{"compound": "Cu5Ta2S8", "space_group": "I-4m2", "method": "r2SCAN+rVV10", "net spin moment [Bohr magnetons per atom]": 0.0}
{"compound": "cubic GeTe", "space_group": "Fm-3m", "method": "r2SCAN+D4", "average volume per atom [Å3/atom]": 26, "measured": "volume = 27.16 Å³/atom (diffraction)"}
{"compound": "Ir2TeBr5", "space_group": "P-1, #2", "method": "r2SCAN+D4", "ρ [g/cm^3]": 7.21}
{"compound": "Rb2NdScSe4", "space_group": "R3m, #160", "method": "r2SCAN+rVV10", "ΔHf [eV per atom]": -1.9}
{"compound": "LuZn3N3", "space_group": "P6_3/mmc, #194", "method": "DFT-HSE06", "calculated band-gap energy [eV]": 1.7}
{"compound": "Cs4MgI6", "space_group": "Im-3m, #229", "method": "r2SCAN+rVV10", "ρ [g/cm^3]": 3.57, "formation energy ΔEcp relative to the most competing phases [meV per atom]": 87, "cohesive energy of the solid [eV per atom]": 2.81}
{"compound": "Ni2MnReO6", "space_group": "R3, #146", "method": "DFT-r2SCAN", "average volume per atom [Å3/atom]": 10}
{"compound": "MnB2O4", "space_group": "I-4, #82", "method": "r2SCAN+U", "r2SCAN+U thermal pressure coefficient at room temperature [MPa/K]": 2.48}